Calculated properties

MgZnTe2 [R3m, no. 160] by SevenNet-l3i5 (machine-learned potential) -> atomic volume 32.1 Å³ per atom
YGaAl2O6 [R32, no. 155], R3 site ordering, fraction of unlike pairs = 75% by DFT (PBEsol) (remark: doubtful: it includes the strain energy of another functional's geometry) -> ΔH_f -2.83 eV atom⁻¹
Al3Hf2C2N3 [Imm2] by DFT (r2SCAN) -> atomic volume 10.3 Å³ per atom
In3Ga5Te3Se5 [P3m1, no. 156], +1.6% (11-20) biaxial strain by PBE+D3(BJ) -> atomic volume 28.9 Å³ per atom
Cu8ZnCdO10 [R-3m] by DFT (PBE) -> calculated E_g 0.00 eV
ilmenite lithium niobate, at p = 8 GPa by AM05 -> atomic volume 10.4 Å³ per atom; vs experiment: LiNbO3 (R-3) at ambient pressure: volume = 11.26 Å³/atom (diffraction)
WSiC2 [Cm, no. 8] by LAK (remark: doubtful: it includes the strain energy of another functional's geometry) -> ΔH_f 0.28 eV atom⁻¹
KEuHfWO6 [F-43m, no. 216] by DFT (PBEsol) (remark: doubtful) -> electronic density of states near the Fermi level (within about 0.2 eV) 0.306 states/eV per atom, electron spin polarization in an energy window around E_F 30.84 %